CuPt-ordered Ga$_{0.5}$Al$_{0.5}$As [R3m], (11$\bar{2}$0) facet, film thickness 10.1 Å by HSE06@PBE -> theoretical E$_{g}$ (direct) 1.781 eV
α-Ga$_{2}$O$_{3}$ [R$\bar{3}$c], (10$\bar{1}$1) facet, film thickness 8.3 Å by HSE06@PBE -> theoretical E$_{g}$ (direct) 3.678 eV; vs observed: bulk Ga2O3 (corundum, R-3c): smallest direct gap = 5.32 eV
InGaAlAs3 [P3m1], (11-20) surface, 4.1 Å film by revPBE -> theoretical E$_{g}$ (direct) 1.895 eV
ordered Ge$_{0.5}$Si$_{0.5}$O$_{2}$ [C222$_{1}$], (110) facet, film thickness 5.0 Å by DFT (PBE) -> theoretical E$_{g}$ (direct) 4.398 eV
BaGa$_{2}$As$_{2}$ [P2$_{1}$/c] by HSE06@PBE -> theoretical E$_{g}$ (direct) 1.879 eV
Li$_{2}$Sr$_{2}$CTe [Pmn2$_{1}$], (100) facet, film thickness 6.2 Å by PBE+D3(BJ) (remark: doubtful: the gap is so narrow that the bands may be crossed or inverted) -> theoretical E$_{g}$ (direct) 0.104 eV
CsRbAu$_{2}$Se$_{2}$, (010) slab, approximately 11 Å thick, indexed in the ordered unit cell, with Ag on the outermost Rb sites by HSE06@PBE -> theoretical E$_{g}$ (direct) 1.921 eV
alpha-KHF$_{2}$, (100) facet, film thickness 5.5 Å by r2SCAN meta-GGA -> theoretical E$_{g}$ (direct) 7.930 eV
GaAlN2 [P3m1], (11-20) surface, 9.4 Å film by DFT (PBE) -> theoretical E$_{g}$ (direct) 2.392 eV
SnCdSSe [R3m], two-dimensional crystal, number of layers: 2 by rev-vdW-DF2 -> theoretical E$_{g}$ (direct) 0.740 eV
ordered Sb$_{2}$Se$_{1.5}$Te$_{1.5}$ [C2/m], (010) facet, film thickness 4.1 Å by DFT (PBEsol) -> theoretical E$_{g}$ (direct) 1.335 eV
P2S3 [P-1] by PBE+D3(BJ) -> theoretical E$_{g}$ (direct) 1.916 eV
BaSe$_{2}$ [C2/c] by r2SCAN meta-GGA -> theoretical E$_{g}$ (direct) 1.136 eV
rock-salt PbTe [Fm-3m], (001) surface, 12.9 Å film by rev-vdW-DF2 -> theoretical E$_{g}$ (direct) 1.038 eV; vs observed: bulk PbTe (rocksalt, Fm-3m): smallest direct gap = 0.32 eV (300 K, direct)
In$_{2}$S$_{3}$ [R$\bar{3}$] by r2SCAN meta-GGA -> theoretical E$_{g}$ (direct) 1.409 eV; vs observed: In2S3 (β, I41/amd): smallest direct gap = 2.0 eV (300 K, optical)
CdZnSeTe [P3m1], (11-20) surface, 8.7 Å film by DFT (PBEsol) -> theoretical E$_{g}$ (direct) 1.464 eV
Bi$_{2}$O$_{2}$Se [I4/mmm], (101) facet, film thickness 7.4 Å by DFT (PBE) -> theoretical E$_{g}$ (direct) 1.841 eV
Sr2PdO3 [Immm], (001) surface, 19.1 Å film by HSE06@PBE -> theoretical E$_{g}$ (direct) 2.215 eV
PbFCl-type ZrOS by HSE06@PBE -> theoretical E$_{g}$ (direct) 1.902 eV
alpha-PbO2-type TiO$_{2}$ by HSE03 -> theoretical E$_{g}$ (direct) 3.814 eV; vs observed: TiO2 (anatase, I41/amd): smallest direct gap = 3.5 eV
ZrSiC$_{2}$ [R3m] by HSE06@PBE -> theoretical E$_{g}$ (direct) 1.851 eV
tetragonal SrHfO$_{3}$, (100) facet, film thickness 5.7 Å by HSE06@PBE -> theoretical E$_{g}$ (direct) 5.244 eV; vs observed: SrHfO3 (Pnma): band gap = 6.1 eV (film, spectroscopic ellipsometry)
orthorhombic Sb$_{2}$Se$_{3}$, two-dimensional crystal, 1 ML by HSE06@PBE -> theoretical E$_{g}$ (direct) 1.384 eV; vs observed: bulk Sb2Se3 (orthorhombic, Pnma): smallest direct gap = 1.17 eV (298 K)
4H-Ge, (0001) facet, 19.7 Å slab, dangling bonds saturated with H by DFT (PBE) (remark: doubtful: the gap is so narrow that the bands may be crossed or inverted) -> theoretical E$_{g}$ (direct) 0.108 eV